r2SCAN predicts that a neutral magnesium-on-cadmium antisite (site 1 of 3) in Cd5 Mg1 Te6 (P-4m2) (calculated in a cell of 24 atoms) has a mean outward shift of the defect site's first shell of neighbours of -0.036 Å and a largest shift of a host atom of 0.040 Å.

In the lab, Cd1 O3 V1 (Pnma) shows a volume of 13.39 Å³/atom (diffraction). r2SCAN+D3(BJ) predicts that Cd1 O3 V1 (P-1) (remark: doubtful) has a volume of 14 Å³/atom.

HSE06 predicts that a neutral strontium monovacancy (site 2 of 2) in Al2 Mo1 O9 Sr3 (P-3m1) (45-atom supercell, elemental reference states) (remark: doubtful: it includes the strain energy of another functional's geometry) has a formation energy of 9.4 eV.

PBEsol predicts that Ba6 In1 Mg2(010) surface (Fmmm) (14.9-Å-thick slab) has a theoretical band gap of 0.0 eV.

r2SCAN gives Cl2 I1 K3(11-20) surface (P-3m1) (11.4-Å-thick slab) an ionization energy of 5.5 eV.

AM05 predicts that a neutral rhodium monovacancy in Ca1 Mg2 Rh1 (Pnma) (calculated in a cell of 32 atoms) has a density of states within about 0.4 eV of the Fermi level of 0.523 states/eV per atom.

r2SCAN predicts that Co1 P1 Te1(100) surface (Pca21) (8.7-Å-thick slab) has a mean distance to the nearest neighbour of 2.282 Å, a distance between the film's outermost nuclei of 7.408 Å and a shortest distance between two atoms of 2.124 Å.

PBEsol gives a neutral lanthanum-on-magnesium antisite in Au2 La3 Mg3 Pd1 (P31m) (calculated in a cell of 54 atoms) a density of states within about 0.4 eV of the Fermi level of 0.870 states/eV per atom.

LDA predicts that ordered Mg0.5Cd0.5CuO2 (Cmmm) (remark: doubtful: it includes the strain energy of another functional's geometry) has a formation energy of -1.3 eV/atom.

HSEsol predicts that the (0001) surface of Ir3Rh (P63/mmc) (11.0 Å film) has a work function of 5.7 eV.

MS2 gives Si6 Ta1 Ti2 (C222) a density of states within about 0.4 eV of the Fermi level of 0.302 states/eV per atom.

LDA predicts that a neutral aluminum monovacancy (site 1 of 3) in ordered In0.25Al0.75As (P-4m2) (32-atom supercell, elemental reference states) (remark: doubtful: it includes the strain energy of another functional's geometry) has a formation energy of 4.0 eV.

HISS predicts that Cd1 Cl6 V2 (C2/m) (remark: not the ground state) has a largest spin moment on one atom of 2.665 μB.

r2SCAN gives a neutral B vacancy (site 3 of 3) in AlB2P3 (Pmm2) (48-atom cell, from the pure elements) a formation energy of 2.6 eV.

BLYP predicts that ScCu5Ga6Si (P1) (middle pair) has a density of states within about 0.4 eV of the Fermi level of 0.275 states/eV per atom.

PBEsol gives erbium substituting for lanthanum in delafossite LaCuO2 (sublattice concentration 1/13) a net spin moment of the cell of 3 μB and a largest spin moment on one atom of 2.803 μB.